DFT results

| Compound | Symmetry | Case | Theory | Mean atomic volume [A^3/atom] | expt. |
|---|---|---|---|---|---|
| W2Se3Te | P3m1 | -3% biaxial strain in the (0001) plane | optB88-vdW | 21.8 | - |
| tetragonal In<sub>2</sub>AlP<sub>2</sub>As | I-4m2, No. 119 | - | optB88-vdW | 25.2 | - |
| tetragonal YScIn<sub>2</sub>N<sub>4</sub> | I4/mmm, No. 139 | at 8 GPa | HSE06 | 12.3 | - |
| rhombohedral ordered GaP<sub>0.6</sub>As<sub>0.4</sub> | R3m, No. 160 | - | GFN1-xTB (tight binding) | 23.0 | - |
| monoclinic WO<sub>3</sub> (tungstia) | P2<sub>1</sub>/c, No. 14 | - | BEEF-vdW | 14.1 | WO3 (P4/nmm): volume 13.83 Å³/atom (diffraction) |
| orthorhombic ordered MoSb<sub>0.5</sub>P<sub>0.5</sub> | Pmn2<sub>1</sub>, No. 31 | - | AM05 | 16.5 | - |
| tetragonal TiSiO<sub>4</sub> (titanium orthosilicate) | I-4, No. 82 | -1% biaxial strain in the (001) plane | SevenNet-0 (machine-learned potential) | 20.6 | - |
| monoclinic PtAl<sub>3</sub> | P2<sub>1</sub>/m, No. 11 | - | OFR2 | 15.4 | - |
| rhombohedral Sn<sub>3</sub>ZnSSe<sub>3</sub> | R3m, No. 160 | - | LDA | 23.0 | - |
| rhombohedral ordered Mg<sub>0.6</sub>Zn<sub>0.4</sub>S | R3m, No. 160 | - | PET-OMat-S (machine-learned potential) | 21.9 | - |
| monoclinic KTl<sub>3</sub>F<sub>4</sub> | Pm, No. 6 | - | MS0 | 21.3 | - |
| rhombohedral Hf<sub>3</sub>Si<sub>4</sub>C<sub>7</sub> | R3m, No. 160 | - | vdW-DF3-opt2 | 12.7 | - |
| In2AlGaSe4 | I-42m | - | PBEsol | 24.6 | - |
| trigonal ordered Hf<sub>0.2</sub>Ti<sub>0.8</sub>S<sub>0.8</sub>Se<sub>1.2</sub> | P3m1, No. 156 | -3.6% uniaxial strain along [1-100] | rVV10 | 21.5 | - |
| tetragonal Si<sub>4</sub>C<sub>3</sub>Ge | I-42m, No. 121 | - | PBEsol | 12.5 | - |
| orthorhombic B<sub>3</sub>PAsSb | Imm2, No. 44 | - | PET-MAD-S 1.6 (machine-learned potential) | 14.3 | - |
| orthorhombic HgF<sub>2</sub> (mercury difluoride) | Pnma, No. 62 | +3% uniaxial strain along [100] | PBEsol | 13.0 | unstrained HgF2 (Fm-3m): volume 14.17 Å³/atom (diffraction) |
| orthorhombic NiIr<sub>3</sub>Co<sub>4</sub> | C222, No. 21 | - | r2SCAN+rVV10 | 12.2 | - |
| rhombohedral KNa<sub>2</sub>Au<sub>3</sub>SbP | R3m, No. 160 | - | HSE06 | 25.5 | - |
| cubic cesium cadmium trichloride | Pm-3m, No. 221 | +1.5% biaxial strain in the (001) plane | PBEsol+D3 | 28.3 | unstrained CsCdCl3 (Pm-3m): volume 28.12 Å³/atom (diffraction) |
| cubic Sc<sub>2</sub>IrCo | Fm-3m, No. 225 | - | PET-OMat-S (machine-learned potential) | 16.1 | - |
| monoclinic ordered Hg<sub>0.25</sub>Mg<sub>0.75</sub>Te<sub>0.75</sub>Se<sub>0.25</sub> | Pm, No. 6 | - | r2SCAN | 32.3 | - |
| rhombohedral GeSnO<sub>3</sub> | R-3, No. 148 | - | r2SCAN | 15.9 | - |
| K2Li2Cd2Se3S | C2 | - | r2SCAN+D3(BJ) | 24.5 | - |